Benchmark for shandite (Ni3Pb2S2)

### Volume
| source | value | notes |
|---|---|---|
| optB88-vdW | 18.21 Å³/atom | calculated |
| SCAN | 17.56 Å³/atom | calculated |
| LDA | 16.53 Å³/atom | calculated |
| RPBE | 19.38 Å³/atom | calculated |
| r2SCAN | 17.79 Å³/atom | calculated |
| AM05+U | 16.18 Å³/atom | calculated |
| PBE | 18.39 Å³/atom | calculated |
| PET-OMat-S (machine-learned potential) | 18.21 Å³/atom | calculated |
| SevenNet-l3i5 (machine-learned potential) | 18.25 Å³/atom | calculated |
| SevenNet-0 (machine-learned potential) | 18.23 Å³/atom | calculated |
| AM05 | 17.22 Å³/atom | calculated |
| PBEsol | 17.17 Å³/atom | calculated |
| vdW-DF2 | 20.47 Å³/atom | calculated |
| r²SCAN+rVV10 | 17.41 Å³/atom | calculated |
| measured | 17.51 Å³/atom | diffraction |